Simulation summary

Task: estimate the GGA-PBE result for Co (space group Im-3m).
Answer: mean density of states in a window of roughly ±0.4 eV centred on EF 1.440 states/eV per atom, degree of spin polarisation around EF -79.22 %, C11 182.3 GPa, C12 211.2 GPa, C44 130.7 GPa and maximum local spin moment 1.760 μB
In the lab, Co (Im-3m) shows an ordered moment of 1.7 μB (film, for Co).

Q: What does GGA-PBEsol give for Sb on the Mg site in ordered Hg0.5Mg0.5Se (space group No. 156) (site fraction 1/9)?
A: The calculated highest occupied to lowest unoccupied eigenvalue gap is 0.000 eV.

Q: What does vdW-DF-C09 give for Al4BaGe2Si2Zr (space group No. 10) (remark: doubtful: the k-mesh, or the interpolation on it, may be too coarse)?
A: The mean density of states in a window of roughly ±0.4 eV centred on EF is 0.371 states/eV per atom.

Q: What does GGA-PBEsol give for a (111)-oriented surface of nickel diarsenide (space group No. 225) (13.4 Å thin film)?
A: The work function Φ is 4.83 eV.

Q: What does PET-MAD-S 1.6 (machine-learned potential) give for a (11-20)-oriented surface of hcp hafnium (9.6 Å thin film)?
A: The specific surface energy is 2.09 J/m2.

Task: estimate the SevenNet-0 (machine-learned potential) result for titanium vanadium silicide (TiVSi4) (space group No. 22).
Answer: K0 167 GPa

Q: What does GGA-PBEsol give for Ta3NbN4O4 (space group Cm)?
A: The ΔHf is -1.92 eV/atom.

Q: What does GGA-PBEsol give for Bi on the Mg site in magnesium iron tin oxide (MgFe2SnO6) (space group No. 146) (site fraction 1/4)?
A: The a-axis lattice constant is 5.219 Å, the c lattice constant is 13.86 Å, the mean dopant–neighbour distance over the 6 closest atoms is 2.297 Å and the relative variation of the volume per atom is 3.426 %.

Q: What does GGA-PBE give for a (010)-oriented surface of niobium vanadium phosphide (NbVP2) (space group No. 44) (6.6 Å thin film)?
A: The mean density of states in a window of roughly ±0.2 eV centred on EF is 0.654 states/eV per atom.

Q: What does GGA-PBEsol give for a (001)-oriented surface of intermetallic CaAg (space group No. 63) (4.6 Å thin film)?
A: The work function Φ is 3.17 eV.

Q: What does PET-MAD-S 1.6 (machine-learned potential) give for Ta2NbCN2 (space group Amm2)?
A: The Voigt–Reuss–Hill shear modulus is 162.4 GPa and the polycrystalline Young's modulus (Hill) is 406.3 GPa.

Task: estimate the GGA-PBEsol result for a neutral vacancy on the Fe sublattice in L10 FeNi (in the iron-rich limit, using a cell of 32 atoms).
Answer: E_f 2.06 eV

Q: What does GGA-PBEsol give for a (0001)-oriented surface of epsilon-iron (15.4 Å thin film) (remark: doubtful)?
A: The work function Φ is 5.29 eV.
In the lab, Fe (Im-3m) shows a work function of 4.81 eV.

Task: estimate the PBEsol+D3(BJ) result for a neutral As antisite on the P site in ordered AlP0.5As0.5 (space group No. 31) (32-atom supercell, referenced to the pure elements) (remark: doubtful: it includes the strain energy of another functional's geometry).
Answer: E_f 0.27 eV

Task: estimate the r2SCAN+rVV10 result for a 2D form of ordered W0.5Mo0.5O3 (space group No. 26) (2 layers thick).
Answer: energy of cleavage 0.45 J/m2

Task: estimate the GGA-PBE result for neutral N at an interstitial site in MnP-type platinum silicide (in the silicon-rich limit, using a cell of 32 atoms).
Answer: E_f 2.00 eV

Task: estimate the HSE06 result for a (11-20)-oriented surface of ordered CaSe0.5Te0.5 (space group No. 166) (4.4 Å thin film).
Answer: VBM depth below vacuum 5.42 eV

Task: estimate the optB88-vdW result for a (110)-oriented surface of ordered Ta0.5Nb0.5C (space group No. 123) (4.5 Å thin film).
Answer: mean density of states in a window of roughly ±0.2 eV centred on EF 0.415 states/eV per atom

Task: estimate the r²SCAN result for a (11-20)-oriented surface of titanium tungsten aluminum carbide (TiW3Al2C2) (space group No. 156) (7.5 Å thin film).
Answer: mean density of states in a window of roughly ±0.2 eV centred on EF 0.562 states/eV per atom

Task: estimate the PBE0@PBE result for P on the N site (site 6 of 6) in ordered In0.5Al0.5N (space group No. 8) (site fraction 1/18).
Answer: calculated largest gap near EF 2.318 eV and calculated highest occupied to lowest unoccupied eigenvalue gap 2.318 eV
As measured, In0.5Al0.5N (alloy, wurtzite, P63mc) has an optical gap of 2.56 eV (film, sputtered on sapphire, degenerate n-type 10^20-10^21 cm-3, Burstein-Moss shifted).

Q: What does GGA-PBEsol give for a neutral vacancy on the Mg sublattice (next to 10 Mg and 2 Sn) in magnesium tin arsenide (Mg6SnAs) (space group No. 38) (calculated in a cell of 32 atoms)?
A: The mean density of states in a window of roughly ±0.4 eV centred on EF is 0.368 states/eV per atom.

Q: What does GGA-PBEsol give for a (010)-oriented surface of marcasite-type sodium superoxide (11.1 Å thin film)?
A: The work function Φ is 4.78 eV.

Task: estimate the LDA result for the (11-20) surface of HgZnTe2 (space group R3m) (8.9 Å film).
Answer: E_vac − E_CBM 3.94 eV

Q: What does GGA-PBEsol give for ZnCdIn4O8 (space group F-43m)?
A: The Voigt–Reuss–Hill shear modulus is 50.54 GPa, the polycrystalline Young's modulus (Hill) is 135.8 GPa, the highest Γ-point phonon frequency of the simulation cell is 615.1 cm⁻¹, the alloy formation enthalpy from the Fd-3m parent compounds ZnIn2O4 and CdIn2O4 is 10.52 meV per atom, the Poisson's ratio (Hill) is 0.343 and the longitudinal wave speed cL in a polycrystal is 5.584 km/s.

Q: What does rev-vdW-DF2 give for B1 zirconium mononitride?
A: The mean density of states in a window of roughly ±0.2 eV centred on EF is 0.328 states/eV per atom and the Fermi velocity averaged over the Fermi surface is 10.34 10⁵ m/s.

Q: What does HSE06 give for a neutral Sc vacancy in thortveitite (Sc2Si2O7) (space group C2/m) (33-atom cell)?
A: The calculated largest gap near EF is 4.928 eV, the calculated highest occupied to lowest unoccupied eigenvalue gap is 0.653 eV, the net magnetic moment of the simulation cell (spin only) is 3 μB and the maximum local spin moment is 0.523 μB.

Q: What does PET-OMAD-S (machine-learned potential) give for Mg2TeS (space group P4/mmm)?
A: The alloy formation enthalpy from the Fm-3m parent compounds MgTe and MgS is 136.2 meV per atom.

Task: estimate the GGA-PBEsol result for Sr4Hf3NbO12 (space group P-1).
Answer: volume per atom 13.3 Å³ per atom

Q: What does GGA-PBE give for the (11-20) surface of La3LuO6 (space group P3m1) (7.7 Å film)?
A: The E_vac − E_CBM is 1.33 eV.

Task: estimate the r²SCAN result for a (10-10)-oriented surface of intermetallic W2Ta (space group No. 164) (11.8 Å thin film).
Answer: work function Φ 4.23 eV

Task: estimate the HSE06@PBE result for a (11-20)-oriented surface of sodium lanthanum oxide (space group No. 166) (7.3 Å thin film).
Answer: calculated Eg 3.72 eV

Task: estimate the GGA-PBE result for the (110) surface of AuPdZn2 (space group Fm-3m) (8.8 Å film).
Answer: average nearest-neighbor distance 2.649 Å, extent of the slab's atomic coordinates along the surface normal 6.720 Å and shortest interatomic distance d_min 2.581 Å